DFT results

PBE0 predicts that ordered Si0.5Ge0.25Sn0.25 [Pmm2, no. 25] (remark: doubtful: the step to a band edge, which was taken from another method's bands, may not hold here) has a computed smallest direct gap of 1.557 eV. PBE0@PBE gives ordered Mg0.5Cd0.5Te [P-4m2, no. 115] a computed smallest direct gap of 2.970 eV. Experimentally, SrSe (Fm-3m) has a smallest direct gap of 4.47 eV (NaCl type, single crystal, 2 K, direct gap at X point). GW (G₀W₀@PBEsol) gives rock-salt SrSe [Fm-3m] a computed smallest direct gap of 4.124 eV. In the lab, PbFCl (P4/nmm) shows a band gap of 5.2 eV (single crystal, reflection spectroscopy). DFT (PBEsol) gives matlockite (PbFCl) [P4/nmm, no. 129] a computed smallest direct gap of 3.351 eV.